{"formula": "LaPt2GeGa", "sg": "Pmm2", "xc": "MS2", "density of states within about 0.2 eV of the Fermi level [states/eV per atom]": 0.539}
{"formula": "orthorhombic Ag3Zn3CdSn", "sg": "Pmm2", "case": "-1.6% biaxial strain parallel to (100)", "xc": "r²SCAN", "remark": "doubtful: the k-mesh, or the interpolation on it, may be too coarse", "density of states within about 0.2 eV of the Fermi level [states/eV per atom]": 0.295}
{"formula": "tetragonal SrPd2As2", "sg": "I4/mmm", "case": "P = 2 GPa", "xc": "LDA", "density of states within about 0.2 eV of the Fermi level [states/eV per atom]": 0.359}
{"formula": "orthorhombic Nb4CN3", "sg": "Cmmm", "case": "under +4.5% shear between [001] and [100]", "xc": "GGA-PBEsol", "density of states within about 0.2 eV of the Fermi level [states/eV per atom]": 0.402}
{"formula": "L12-ordered Fe3Pt", "xc": "GGA-PBEsol", "density of states within about 0.2 eV of the Fermi level [states/eV per atom]": 1.166, "spin polarisation near the Fermi level [%]": -32.23, "shear modulus (Hill average) [GPa]": 63.61, "Young's modulus (Hill average) [GPa]": 170.8, "elastic constant C11 [GPa]": 219.8, "elastic constant C12 [GPa]": 161.5}
{"formula": "tetragonal ZrTa2", "sg": "I4/mmm", "case": "uniaxial [001] strain of +3%, laterally clamped", "xc": "GGA-PBE", "density of states within about 0.2 eV of the Fermi level [states/eV per atom]": 1.268, "energy relative to the unstrained cell [meV/atom]": 11.22, "uniaxial stress, positive in tension [GPa]": 5.713}
{"formula": "tetragonal perovskite SRO", "sg": "I4/mcm", "xc": "GGA-PBE", "density of states within about 0.2 eV of the Fermi level [states/eV per atom]": 0.453, "spin polarisation near the Fermi level [%]": -31.85, "largest spin moment on one atom [μB]": 1.270, "observed": "SrRuO3 (Pnma): ordered moment 1.4 μB (for Ru, at a low temperature, by neutron diffraction, on a powder)"}
{"formula": "CdI2-type iron(II) bromide", "xc": "LDA", "density of states within about 0.2 eV of the Fermi level [states/eV per atom]": 1.033, "mean Fermi velocity [10⁵ m/s]": 1.074, "spin polarisation near the Fermi level [%]": -100, "largest spin moment on one atom [μB]": 3.439, "observed": "ordered moment 4.4 μB (hexagonal, for Fe, neutron diffraction)"}
{"formula": "Cs2LiInI6", "sg": "P4/mmm", "case": "at 2 GPa", "xc": "GGA-PBE", "density of states within about 0.2 eV of the Fermi level [states/eV per atom]": 0.239}
{"formula": "monoclinic W3GeSi5", "sg": "Cm", "case": "+3% [010] uniaxial strain", "xc": "GGA-PBEsol", "remark": "doubtful", "density of states within about 0.2 eV of the Fermi level [states/eV per atom]": 0.104}
{"formula": "orthorhombic TiMoCoAl", "sg": "Pmmm", "case": "ε_biax = +3% in the (010) plane, all other strains zero", "xc": "GGA-PBE", "density of states within about 0.2 eV of the Fermi level [states/eV per atom]": 1.213, "mean Fermi velocity [10⁵ m/s]": 2.756, "energy relative to the unstrained cell [meV/atom]": 27.91, "mean in-plane stress, positive in tension [GPa]": 10.22}
{"formula": "tetragonal HfTi2MoN4", "sg": "P4/mmm", "xc": "GGA-PBEsol", "density of states within about 0.2 eV of the Fermi level [states/eV per atom]": 0.488}
{"formula": "Os4Cd3Si3", "sg": "C2/m", "xc": "GGA-PBEsol", "remark": "doubtful: the average over energy may be far from the value at the Fermi level itself, and can even change the other way", "density of states within about 0.2 eV of the Fermi level [states/eV per atom]": 0.720}
{"formula": "trigonal TaW2MoN4", "sg": "P-3m1", "case": "-1.6% biaxial strain parallel to (0001)", "xc": "r²SCAN", "density of states within about 0.2 eV of the Fermi level [states/eV per atom]": 0.397, "mean in-plane stress, positive in tension [GPa]": -12.49}
{"formula": "trigonal AuGaSe2", "sg": "P3m1", "case": "P = 1 GPa", "xc": "LDA", "density of states within about 0.2 eV of the Fermi level [states/eV per atom]": 0.291}
{"formula": "Ni2GaAl2", "sg": "P3m1", "case": "+3% shear strain between [11-20] and [0001]", "xc": "PBEsol+SOC", "density of states within about 0.2 eV of the Fermi level [states/eV per atom]": 0.270}